Computed values

hexagonal PbHCl in P63/mmc, hexagonal | RPBE (remark: doubtful) | N(E) within ~0.2 eV of EF 0.077 states/eV per atom
monoclinic ordered Ga0.75Al0.25As in Cm, monoclinic | DFT (LDA) | formation enthalpy -0.3 eV/atom
Ge3N4 in I-43d | MACE-MPA-0 (machine-learned potential) (remark: without LO-TO splitting) | ω_max(Γ) 783 1/cm; vs expt.: Ge3N4 (Fd-3m): highest zone-centre phonon = 856 cm⁻¹ (powder, Raman spectroscopy)
TiHf2NbO8 in P2 | MACE-MPA-0 (machine-learned potential) | isotropic shear modulus μ (Hill approximation) 38.02 GPa | E_Hill 105.1 GPa | νH 0.383 | polycrystalline longitudinal sound velocity 5.578 km s⁻¹ | transverse sound velocity vt of the polycrystalline aggregate 2.433 km s⁻¹ | Debye temperature (elastic) 343.7 K
hexagonal Fe2H3P3O9 in P63/m, hexagonal | DFT (PBE) (remark: not the ground state) | volumetric mass density 2.633 g cm⁻³ | mean NN distance 1.542 Å | length of lattice vector a 8.269 Å | cell length c 7.490 Å | mean distance d_avg of the 6 nearest atoms from the Fe site 2.043 Å; vs expt.: a = 8.02, c = 7.37 Å (single crystal, single-crystal X-ray diffraction)
MnPtNi in P3m1 | DFT (PBEsol) (remark: not the ground state) | direction-averaged ρλ 6.470 10⁻¹⁶ Ω m² | basal-plane ρλ 5.709 10⁻¹⁶ Ω m² | ρ0λ along c 8.819 10⁻¹⁶ Ω m²
monoclinic InVS2Se2 in Cm, monoclinic, +1.5% uniaxial strain along [001] | DFT (LDA) | magnetic moment per atom 0.3 μ_B/atom
Au2CuSn3 in P63/mcm, +1% biaxial strain in the (0001) plane | PET-MAD-S 1.6 (machine-learned potential) | energy difference ΔE with respect to the unstrained lattice 1.671 meV per atom | mean biaxial stress (tension positive) 1.229 GPa